First-principles data

Formula	Space group	Case	Theory	Remark	Result	experiment
NbW2MoCo8	P3m1	-	DFT (r2SCAN)	doubtful: a missing or small moment may come from starting with too little spin, or none	density of electronic states g(E) within roughly 0.4 eV on either side of the Fermi level 1.406 states/eV per atom	-
Rh6PtGa	C2/m	neutral Ga-on-Rh antisite (next to 2 Ga, 2 Pt and 8 Rh), 32-atom cell, from the pure elements	vdW-DF3-opt2	doubtful: it includes the strain energy of another functional's geometry	ΔEf -0.93 eV	-
Sr3Ca3Zn4Ga2	P3m1	-	DFT (r2SCAN)	-	cell volume per atom 26.8 Å³ per atom	-
Pt5TlP	P4/mmm	neutral Tl-on-Pt antisite (11-fold site), 28-atom cell, from the pure elements	PET-OMat-S (machine-learned potential)	-	ΔEf 1.92 eV	-
Rb3AuI2	I4/mmm	(100) surface, 10.2 Å film	hybrid DFT (HSE06)	-	surface energy σ 0.16 J/m²	-
HfPdSi	Pnma	-	hybrid DFT (HSE06)	-	enthalpy of formation -1.09 eV atom⁻¹	-
Y6C2N	C2/m	(010) surface, 7.1 Å film	DFT (PBEsol)	-	workfunction 2.87 eV	-
Mn2CoAl	F-43m	Ru substituting for Co, 1 in 8	r²SCAN+rVV10	-	net μ_spin per cell 63 μ_B; largest atomic spin magnetic moment 3.672 μ_B	-
Rb2ZrBr3Cl3	Fmm2	-	hybrid DFT (HSE06)	-	cell volume per atom 33.7 Å³ per atom	-
Rh3CuAl2	P4/mmm	point defect Si_Al, 1/8 substitution	hybrid DFT (HSE06)	-	substitutional energy 0.05 eV	-
(10-11) cadmium monoxide surface	P63/mmc	thickness t = 8.2 Å	hybrid DFT (HSE06)	-	calculated minimum direct energy gap 1.677 eV	bulk CdO (Fm-3m): smallest direct gap = 2.28 eV (100 K, thermoreflectance)
La8Bi2AsP3Te2	C2/m	-	hybrid DFT (HSE06)	-	calculated Eg 0.00 eV	-
TaW2Mo3	P4/mmm	point defect Ti_Ta, 1/4 substitution	DFT (PBEsol)	-	density of electronic states g(E) within roughly 0.4 eV on either side of the Fermi level 0.504 states/eV per atom	-
MgCuS2	P3m1	(11-20) surface, 5.7 Å film	DFT (LDA)	-	workfunction 5.67 eV	-
In4N2PSb	Amm2	point defect Te_Sb, 1/4 substitution	DFT (r2SCAN)	-	a-axis lattice constant 3.959 Å; b-axis length 7.963 Å; lattice constant c 11.25 Å; mean dopant–neighbour distance over the 4 closest atoms 2.777 Å; atomic volume change ΔΩ/Ω0 0.358 %	-
SrGe2O5	C2/c	In substituting for Ge (6-fold site), 1 in 8	AM05	doubtful: it includes the strain energy of another functional's geometry	substitutional energy 2.04 eV	-
V3Mo5	Im-3m	neutral point defect Vac_Mo (next to 2 Mo and 6 V), 32-atom host supercell, Mo-rich regime	r²SCAN-L	doubtful: it includes the strain energy of another functional's geometry	ΔEf 3.55 eV	-
(100) CaGa4 surface	I4/mmm	thickness t = 6.5 Å	DFT (r2SCAN)	-	average nearest-neighbor distance ⟨dNN⟩ 2.706 Å; film thickness measured between the outermost atomic centers 4.625 Å; closest atom–atom distance 2.532 Å	-
Rb2PdSSe	Cmc21	-	DFT (PBEsol)	-	enthalpy of formation -0.89 eV atom⁻¹	-
(10-11) Zr2N2Se surface	P63/mmc	thickness t = 9.2 Å	HISS	doubtful: it includes the strain energy of another functional's geometry	surface energy σ 1.83 J/m²	-
AgCl	R3m	(11-20) surface, 6.3 Å film	HSE12	-	calculated Eg 3.69 eV	bulk AgCl (rock-salt, Fm-3m): band gap = 3.2 eV (300 K, indirect)
(110) Nb2RuTe4 surface	C2/m	thickness t = 3.5 Å	r²SCAN+SOC	doubtful: it includes the strain energy of another functional's geometry	surface energy σ 0.79 J/m²	-
Sr2Ir3CuGa4	P-4m2	neutral point defect H_i, periodic cell with 30 atoms	DFT (PBEsol)	-	density of electronic states g(E) within roughly 0.4 eV on either side of the Fermi level 0.457 states/eV per atom	-
TaAu5	C2/m	-	SCAN+rVV10	doubtful: it includes the strain energy of another functional's geometry	enthalpy of formation -0.04 eV atom⁻¹	-
(110) MnFe4PtNi4 surface	P4mm	thickness t = 3.6 Å	DFT (r2SCAN)	-	total magnetic moment per atom 2.03 μB/atom	-
silicon(II) sulfide	-	freestanding sheet	SOGGA	-	ionisation energy 4.86 eV	-
AgCN4H4	P-1	neutral point defect H_i, 40-atom simulation cell, with respect to the elemental phases	r²SCAN+D3(BJ)-ATM	doubtful: the cell isn't fully relaxed	ΔEf 1.08 eV	-
double perovskite Sr2CoNbO6	Fm-3m	neutral point defect Co_Nb, periodic cell with 40 atoms	RS-DDH	doubtful: the moment doesn't fit the electron count, so bands are partly filled on this k-mesh	calculated largest gap near EF 0.566 eV; calculated occupied-unoccupied gap 0.000 eV; net μ_spin per cell 4.75 μ_B; largest atomic spin magnetic moment 2.972 μ_B	-
Nb4Pt5	I4/mmm	-	vdW-DF-cx	doubtful: it includes the strain energy of another functional's geometry	enthalpy of formation -0.50 eV atom⁻¹	-
ZrTiTa2Si8	Pmm2	point defect Mn_Ti, 1/4 substitution	r²SCAN+rVV10	-	density of electronic states g(E) within roughly 0.4 eV on either side of the Fermi level 0.351 states/eV per atom; spin polarization near EF -3.20 %; net μ_spin per cell 3.663 μ_B; largest atomic spin magnetic moment 3.235 μ_B	-
Y4Ni3PdAs4	Pmm2	-	SevenNet-l3i5 (machine-learned potential)	-	B0 109 GPa	-
Cd6S5Se	P-4m2	point defect Hg_Cd (site 1 of 3), 1/12 substitution	DFT (r2SCAN)	-	substitutional energy 1.22 eV	-